| formula | symmetry | case | functional | volume [Å3/atom] | lab value |
|---|---|---|---|---|---|
| SrAuAs | P63/mmc | +3% biaxial strain in the (10-10) plane | RPBE | 28 | - |
| antiperovskite Fe3GaC | - | moments aligned ferromagnetically | DFT-PBEsol | 10 | - |
| Bi3Sb | #8 | [100] axis strained uniaxially by +1.5% | DFT-PBE | 36 | - |
| VPtS4 | #10 | pressure: 6 GPa | DFT-PBEsol | 16 | - |
| TiWO5 | #38 | - | PET-OMat-S (machine-learned potential) | 13 | - |
| CsSrAl7Ge | #99 | - | PET-OMat-S (machine-learned potential) | 24 | - |
| Pt6GeSi2 | P31m | at 2 GPa | DFT-PBEsol | 15 | - |
| HfMoO5 | Pmn21 | - | PET-OMAD-S (machine-learned potential) | 14 | - |
| BaSrZr2O6 | P4/mmm | - | DFT-PBEsol | 14 | - |
| CdSiN2 | #187 | - | PBE+D3(BJ) | 14 | - |
| Fe2CoNi | #123 | pressure: 5 GPa | DFT-PBEsol | 11 | - |
| Ga2Al2SnO8 | #12 | -1% biaxial strain parallel to (001) | DFT-PBEsol | 11 | - |
| Lu2ScInN4 | #119 | - | PET-MAD-S 1.6+D3(BJ) (machine-learned potential) | 12 | - |
| alpha-Cr2O3 | - | - | DFT-PBE | 10 | volume 9.64 Å³/atom (diffraction) |
| MgZnO2 | #187 | - | DFT-PBEsol | 11 | - |
| HfSnGe2O8 | #82 | - | MACE-MPA-0+D3(BJ) (machine-learned potential) | 10 | - |
| ZrW2TiSi4 | #25 | pressure: 4 GPa | DFT-PBE | 15 | - |
| tetragonal BaTiO3 | P4mm | +3% biaxial strain in the (110) plane | DFT (LDA) | 13 | unstrained BaTiO3 (P4mm): volume 12.86 Å³/atom (diffraction) |
| MgV2F10 | #12 | - | PBE+U | 14 | - |
| K2NaCl3 | #164 | -0.75% biaxial strain parallel to (0001) | DFT-PBE | 29 | - |
| In2GaSb3 | #44 | - | DFT (LDA) | 32 | - |
| HfTiCSi | #31 | +1.2% biaxial strain parallel to (001) | SCAN | 15 | - |
| BaCdF2Cl2 | R-3m | - | PET-MAD-S 1.6 (machine-learned potential) | 23 | - |
| RbCuTe | P4/nmm | +0.5% biaxial strain in the (001) plane | PET-OMAD-S (machine-learned potential) | 28 | - |
| Zr2TiGeO8 | #8 | +1% biaxial strain parallel to (100) | DFT-r2SCAN | 13 | - |
| WMoO6 | #103 | [001] axis strained uniaxially by +0.75% | SevenNet-0 (machine-learned potential) | 14 | - |
| SnSi3O8 | #44 | - | rigid-ion Morse (force field) | 9 | - |
| GeSiO4 | P21212 | - | PET-OMAD-S (machine-learned potential) | 8 | - |
| cubic SnTe | - | [110] axis strained uniaxially by +0.8% | vdW-DF-cx | 32 | unstrained SnTe (Fm-3m): volume 31.55 Å³/atom (diffraction) |
| Eu2CuHg8 | #123 | - | PBE+U | 27 | - |
| Rb2PtC2 | #164 | - | optB88-vdW | 27 | volume 26.08 Å³/atom (diffraction) |
| ZrSiSe4 | #65 | - | DFT (LDA) | 23 | - |